Computed values

GaAl2P2Sb (I-4m2), -1.2% uniaxial strain along [001] by DFT (r2SCAN) => V/N 23.1 Å3/atom
Ca2CdO3 (Immm) by DFT-PBEsol => V/N 14.1 Å3/atom
ZrGe2S5Te (Cm) by rVV10 => V/N 23.9 Å3/atom
half-Heusler TiPtGe, (001)-plane biaxial strain: +1.6% by PET-OMat-S (machine-learned potential) => V/N 18.1 Å3/atom
L12 CrPd3 by PET-OMat-S (machine-learned potential) (remark: not the ground state) => V/N 14.8 Å3/atom
Y4Se3SCl4 (Fmm2) by MACE-MPA-0+D3(BJ) (machine-learned potential) => V/N 27.9 Å3/atom
scheelite-type ScVO4 (I41/a) by vdW-DF2 => V/N 11.2 Å3/atom; vs lab value: ScVO4 (I41/amd): volume 11.79 Å³/atom (296 K, diffraction)
ordered ScSb0.2As0.8 (Immm) by PET-OMAD-S (machine-learned potential) => V/N 20.7 Å3/atom
HfTaN (P4/nmm) by HSEsol => V/N 13.8 Å3/atom
chalcopyrite CuGaTe2 by PBEsol+U => V/N 26.9 Å3/atom
Au2ZrP2 (P-3m1) by hybrid DFT (HSE06) => V/N 18.2 Å3/atom
Al4BNAs4 (R3m) by DFT (r2SCAN) => V/N 18.3 Å3/atom